DFT results

PET-OMAD-S (machine-learned potential) gives La2Sb (space group No. 139) (+1.6% biaxial strain in the (001) plane) a volume of 32.2 Å³ per atom. Measurements on unstrained La2Sb (I4/mmm) find a volume of 32.32 Å³/atom (diffraction). DFT-PBE gives CaGa5 (space group No. 216) (at 1 GPa) a volume of 20.3 Å³ per atom. PET-MAD-S 1.6+D3(BJ) (machine-learned potential) predicts that ordered SnS1.5Se0.5 (space group No. 156) (+0.5% biaxial strain in the (0001) plane) has a volume of 23.8 Å³ per atom. rigid-ion Morse (force field) predicts that rock-salt SrO (space group Fm-3m) (-2% uniaxial strain along [001]) has a volume of 16.8 Å³ per atom. Experiment gives unstrained SrO (Fm-3m) a volume of 17.18 Å³/atom (diffraction). MACE-MPA-0 (machine-learned potential) gives ScMnO3 (space group R-3c) a volume of 11.0 Å³ per atom. DFT-PBE gives rutile-type CaCl2 a volume of 29.5 Å³ per atom. In experiments on CaCl2 (Pnnm), the volume is 28.09 Å³/atom (diffraction). DFT-PBE predicts that AgCu7O4 (space group No. 12) (+3% biaxial strain in the (001) plane) has a volume of 13.9 Å³ per atom. PET-OMAD-S (machine-learned potential) gives ordered Al0.5In0.5N (space group No. 160) (-1% biaxial strain in the (0001) plane) a volume of 12.7 Å³ per atom. optB88-vdW predicts that simple cubic As has a volume of 21.4 Å³ per atom. Experiment gives As (R-3m) a volume of 21.33 Å³/atom (78 K, diffraction). PBE+D3(BJ) gives beta-NaFeO2-type MgN2Si a volume of 10.7 Å³ per atom. PET-OMat-S (machine-learned potential) gives GdYAs2 (space group R-3m) a volume of 25.2 Å³ per atom. MACE-MPA-0 (machine-learned potential) predicts that MoN2Ti (space group No. 194) (at 4 GPa) has a volume of 9.8 Å³ per atom. PET-MAD-S 1.6 (machine-learned potential) predicts that AlAuTe2 (space group No. 140) has a volume of 25.8 Å³ per atom. MACE-MPA-0 (machine-learned potential) predicts that Ag2CuSn (space group P3m1) (at 4 GPa) has a volume of 18.0 Å³ per atom. MACE-MPA-0 (machine-learned potential) gives cubic LaAlO3 (space group Pm-3m) (+2.4% biaxial strain in the (111) plane) a volume of 11.5 Å³ per atom. In experiments on unstrained LaAlO3 (Pm-3m), the volume is 11.11 Å³/atom (diffraction). DFT-r2SCAN gives Si4Ti3W (space group No. 6) a volume of 14.5 Å³ per atom. PET-OMAD-S (machine-learned potential) gives N3Sc2Y (space group No. 164) a volume of 12.2 Å³ per atom. RPBE gives SnGe11 (space group P3m1) a volume of 26.5 Å³ per atom. MACE-MPA-0 (machine-learned potential) predicts that AlMn2V (space group No. 221) has a volume of 12.3 Å³ per atom. DFT-PBEsol gives CNNbTa (space group No. 156) a volume of 13.3 Å³ per atom. PBE+D3(BJ) predicts that Pt2S2SeTe (space group No. 8) (-2% uniaxial strain along [010]) has a volume of 19.6 Å³ per atom. DFT-PBE gives LiCuAg6O4 (space group C2) (-1% biaxial strain in the (010) plane) (remark: doubtful: the cells may differ in a second way, such as a distortion that only some of them made, so their differences needn't come from the stated change) a volume of 14.8 Å³ per atom. GFN1-xTB (tight binding) gives 4H-Si a volume of 22.0 Å³ per atom. As measured, Si (Fd-3m) has a volume of 20.02 Å³/atom (300 K, diffraction). DFT-PBE gives ordered Ge0.4Si0.6 (space group No. 166) (+3% biaxial strain in the (11-20) plane) a volume of 22.7 Å³ per atom.